LDA predicts that a sheet of 4H-CdI2 in P63mc (1 layer) has an ionization energy of 6.41 eV.
r2SCAN+D3(BJ) gives a nanosheet of ordered WSe1.75S0.25 in R3m (1L) (remark: doubtful) an ionization energy of 5.29 eV.
r²SCAN predicts that a (110)-oriented MgLiBi surface in F-43m (9.2 Å slab) (remark: doubtful: the cells may differ in a second way, such as a distortion that only some of them made, so their differences needn't come from the stated change) has an ionization energy of 4.28 eV.
PBE predicts that a (010)-oriented Ga3PSb2 surface in Imm2 (6.3 Å slab) has an ionization energy of 4.82 eV.
LDA gives a (100)-oriented BiCuSeO surface in P4/nmm (3.9 Å slab) an ionization energy of 4.12 eV.
HSE06@PBE gives a (100)-oriented β-gallium(III) oxide surface (6.0 Å slab) an ionization energy of 8.41 eV.
r2SCAN+rVV10 predicts that a (10-10)-oriented RbFeCl3 surface in P6_3/mmc (12.2 Å slab) has an ionization energy of 3.78 eV.
Experimentally, the (001) surface of TiO2 (P42/mnm) has an ionisation energy of 7.36 eV (single crystal, (001) face, photoelectron spectroscopy). PBE predicts that a (001)-oriented rutile titania surface (4.4 Å slab) has an ionization energy of 5.43 eV.
rSCAN gives the (100) surface of anatase-type ZrO2 in I41/amd (10.1 Å film) an ionization energy of 6.85 eV.
PBEsol predicts that a (110)-oriented ordered Sn0.5Si0.5O2 surface in C222_1 (5.1 Å slab) has an ionization energy of 8.26 eV.
Measurements on InSb (F-43m) find an ionisation energy of 4.8 eV (sum of gap and electron affinity). LDA gives a (10-10)-oriented wurtzite indium(III) antimonide surface in P6_3mc (4.0 Å slab) an ionization energy of 5.05 eV.
HSE06@PBE gives a (11-20)-oriented N-phase sodium niobium oxide surface (11.0 Å slab) an ionization energy of 7.67 eV.